Simulation summary

Compound & Space group & System & Method & Calculated electronic band gap [eV] & expt. \\
\hline
MoTiS$_{2}$SeTe & Pm & - & r2SCAN+D3(BJ)-ATM & 0.00 & - \\
CuSbSeTe & C2/m & - & HSE06+D3(BJ) & 0.83 & - \\
Ba2Sn3O8 & C2/m & - & AM05 & 2.28 & - \\
beta-Ni$_{4}$Mo (101) surface & - & 11.9 Å film & HISS+SOC & 0.00 & bulk Ni4Mo (I4/m): band gap = 0 eV (metallic, no gap) \\
Au$_{8}$Pd$_{2}$Y & C2/m & - & MGGAC & 0.00 & - \\
Zr$_{5}$C$_{4}$ (10-11) surface & R-3m & 8.6 Å film & DFT-HSE06 & 0.00 & - \\
NaCs$_{2}$As & P6$_{3}$/mmc & - & evGW@r2SCAN & 0.97 & - \\
WHfO$_{4}$ & - & (100)-oriented slab, about 10 Å thick ({110} on the underlying tetragonal axes), with S for the outermost O & MGGAC & 0.00 & - \\
TiV2WN2 & Imm2 & (010) surface, 6.3 Å film & r2SCAN+SOC & 0.00 & - \\
β-PbO$_{2}$ (110) surface & - & 14.1 Å film & DFT-HSE06 & 0.68 & bulk PbO2 (β, P42/mnm): optical gap = 1.7 eV \\
ZrSn$_{2}$F$_{8}$ & C2/m & nanosheet, 1 layer & HISS & 6.25 & - \\
CaKSbI$_{6}$ (11-20) surface & P312 & 11.8 Å film & DFT-HSE06 & 2.75 & - \\
Ge$_{2}$SeTe & Pmc2$_{1}$ & - & TASK & 1.04 & - \\
MnCaCl₆ & C2, #5 & - & HISS & 2.30 & - \\
BiSn$_{2}$SbSe$_{5}$ & Cm & - & DFT-HSE06 & 0.00 & - \\
Zr3S & Cmcm & (010) surface, 5.0 Å film & DFT-HSE06 & 0.00 & - \\
Sc$_{2}$Y$_{2}$La & - & (101)-oriented slab, about 12 Å thick (on the ordered crystal's own axes), with Hf for the outermost Sc & DFT-r2SCAN & 0.00 & - \\
BaCF & C2/m & - & DFT-HSE06 & 4.65 & - \\
MoTi & Pmmn & - & HSEsol & 0.00 & - \\
La2FeCoO6 & R-3 & (11-20) surface, 8.2 Å film & DFT-HSE06 & 2.43 & - \\
RbGaPH & P3m1 & (11-20) surface, 7.9 Å film & DFT-PBEsol & 1.61 & - \\
MoW$_{3}$C$_{4}$ (100) surface & Imm2 & 7.2 Å film & WC & 0.00 & - \\
PdV & - & (001)-oriented slab, about 12 Å thick, with Co for the outermost Pd & DFT-HSE06 & 0.00 & - \\
TiHf$_{3}$Se$_{8}$ & P1 & - & DFT-HSE06 & 1.11 & - \\